{"compound": "Ga3As2Sb", "space_group": "#31", "system": "in the Al3As2Sb lattice", "method": "HSEsol", "computed band gap [eV]": 0.54}
{"compound": "CsYBiH", "space_group": "P3m1", "method": "PET-MAD-S 1.6 (machine-learned potential)", "shear modulus (Hill average) [GPa]": 6.89, "Young's modulus (Hill average) [GPa]": 18.30, "elastic constant C11 [GPa]": 33.80, "elastic constant C12 [GPa]": 17.72, "elastic constant C13 [GPa]": 12.73, "elastic constant C33 [GPa]": 17.77}
{"compound": "CaB2Se4", "space_group": "#66", "method": "DFT-HSE06", "computed smallest direct gap [eV]": 2.404}
{"compound": "Fe3Al2Sn", "space_group": "#164", "method": "PET-OMat-S (machine-learned potential)", "lowest optical phonon at the zone centre (negative if imaginary) [cm⁻¹]": 147.3}
{"compound": "InGa3AlSb5", "space_group": "#160", "system": "biaxial ε∥ = +2%, (0001) plane", "method": "HISS", "computed smallest direct gap [eV]": 0.635, "energy relative to the unstrained cell [meV/atom]": 9.328, "mean in-plane stress, positive in tension [GPa]": 2.453}
{"compound": "Zn4SSe2Te", "space_group": "#25", "method": "optB86b-vdW", "hole mass (harmonic mean over directions) [m_e]": 0.237}
{"compound": "CaCdHgF6", "space_group": "#44", "method": "DFT-r2SCAN", "lowest optical phonon at the zone centre (negative if imaginary) [cm⁻¹]": 82.66, "mean electronic relative permittivity": 2.689, "long-wavelength refractive index (mean over directions)": 1.640}
{"compound": "CsLiSeO4", "space_group": "#216", "method": "DFT-r2SCAN", "volume [Å³/atom]": 19.2}
{"compound": "Zr2CrN", "space_group": "#164", "method": "DFT-r2SCAN", "density of states within about 0.4 eV of the Fermi level [states/eV per atom]": 0.616, "shear modulus (Hill average) [GPa]": 81.79, "Young's modulus (Hill average) [GPa]": 195.6, "elastic constant C11 [GPa]": 254.0, "elastic constant C12 [GPa]": 71.68, "elastic constant C13 [GPa]": 35.87}
{"compound": "LiTiRhPb", "space_group": "#216", "system": "+0.5% [001] uniaxial strain", "method": "WC", "computed band gap [eV]": 1.01}
{"compound": "Ba2CaH6", "space_group": "#164", "method": "DFT-r2SCAN", "energy of formation [eV/atom]": -0.60}
{"compound": "RbK2H2F", "space_group": "#139", "system": "+1.5% (001) biaxial strain, out-of-plane dimension fixed", "method": "DFT-PBEsol", "lowest optical phonon at the zone centre (negative if imaginary) [cm⁻¹]": 61.66, "mean electronic relative permittivity": 2.576, "long-wavelength refractive index (mean over directions)": 1.605, "birefringence (extraordinary less ordinary index)": 0.002}
{"compound": "FrAgCuPo2", "space_group": "#119", "method": "OFR2", "volume [Å³/atom]": 32.2}
{"compound": "RbIrS2", "space_group": "#164", "method": "DFT-r2SCAN", "density [g/cm³]": 6.615, "mean distance to the nearest neighbour [Å]": 2.632, "lattice constant a [Å]": 3.703, "lattice constant c [Å]": 7.224, "mean distance from the Rb site to its 14 nearest neighbours [Å]": 3.508}
{"compound": "MgPb4Se4S", "space_group": "#71", "method": "PET-MAD-S 1.6 (machine-learned potential)", "bulk modulus [GPa]": 50}
{"compound": "SnSe", "space_group": "P3m1", "system": "-1.2% biaxial strain in the (0001) plane", "method": "r2SCAN+rVV10", "lowest optical phonon at the zone centre (negative if imaginary) [cm⁻¹]": 148.5}
{"compound": "Sr2TiNbO6", "space_group": "#87", "system": "+3% [110] uniaxial strain", "method": "MACE-MPA-0 (machine-learned potential)", "energy relative to the unstrained cell [meV/atom]": 7.972, "uniaxial stress, positive in tension [GPa]": 6.366}
{"compound": "Ba6S5Te", "space_group": "#12", "system": "+6.75% shear deformation between [001] and [010]", "method": "DFT-PBEsol", "lowest optical phonon at the zone centre (negative if imaginary) [cm⁻¹]": 57.07, "mean electronic relative permittivity": 5.282, "long-wavelength refractive index (mean over directions)": 2.298}
{"compound": "monoclinic SiAs", "system": "at 1.5 gigapascals", "method": "HSE06+D3(BJ)", "computed band gap [eV]": 0.94, "measured": "SiAs (C2/m) at ambient pressure: band gap 1.45 eV (powder, diffuse reflectance)"}
{"compound": "RbSbO2", "space_group": "#15", "method": "DD-r2SCANH", "computed smallest direct gap [eV]": 4.438}
{"compound": "SrPd5", "space_group": "#191", "method": "PET-OMat-S (machine-learned potential)", "volume [Å³/atom]": 19.1, "measured": "volume 18.37 Å³/atom (diffraction)"}
{"compound": "Zn3Cu", "space_group": "#139", "system": "in the Au3Cu lattice", "method": "DFT-PBEsol", "lowest optical phonon at the zone centre (negative if imaginary) [cm⁻¹]": 66.98}
{"compound": "W3VC4", "space_group": "#25", "method": "PET-OMat-S (machine-learned potential)", "remark": "without LO-TO splitting", "top optical phonon [cm-1]": 776}
{"compound": "K2BaSnI6", "space_group": "#146", "method": "DFT-HSE06", "lattice constant a [Å]": 8.722, "lattice constant c [Å]": 22.61, "density [g/cm³]": 3.665, "mean distance to the nearest neighbour [Å]": 3.291, "shortest distance from Ba to its first shell of neighbours [Å]": 3.430, "longest distance from Ba to its first shell of neighbours [Å]": 3.471}
{"compound": "KBrCl2", "space_group": "R-3m", "system": "+1.5% shear strain between [1-100] and [0001]", "method": "vdW-DF2", "remark": "doubtful: it relaxed to a cell whose proportions differ from the given one's by over 8%", "computed band gap [eV]": 1.78}
{"compound": "Al4PAs2Sb", "space_group": "#115", "method": "WC", "remark": "doubtful", "hole mass (harmonic mean over directions) [m_e]": 0.252}
{"compound": "Ga4S4TeSe", "space_group": "#44", "system": "in the Al4S4TeSe lattice", "method": "DFT-PBEsol", "static permittivity": 9.0}
{"compound": "Ta5Si", "space_group": "#166", "method": "vdW-DF2", "computed band gap [eV]": 0.00}
{"compound": "β-Sn", "system": "uniaxial ε_[100] = +1.5%, ε⊥ = 0", "method": "DFT-HSE06", "density of states within about 0.2 eV of the Fermi level [states/eV per atom]": 0.423, "mean Fermi velocity [10⁵ m/s]": 14.25, "energy relative to the unstrained cell [meV/atom]": 1.851, "uniaxial stress, positive in tension [GPa]": 1.339}
{"compound": "NbPt2", "space_group": "#71", "system": "+2% [010] uniaxial strain", "method": "HISS", "lowest optical phonon at the zone centre (negative if imaginary) [cm⁻¹]": 106.1}
{"compound": "Cd2MnS3", "space_group": "#186", "method": "PET-OMat-S (machine-learned potential)", "remark": "not the ground state", "volume [Å³/atom]": 24.8}
{"compound": "TaRh2Al3", "space_group": "P4/mmm", "method": "DFT-PBEsol", "bulk modulus [GPa]": 191}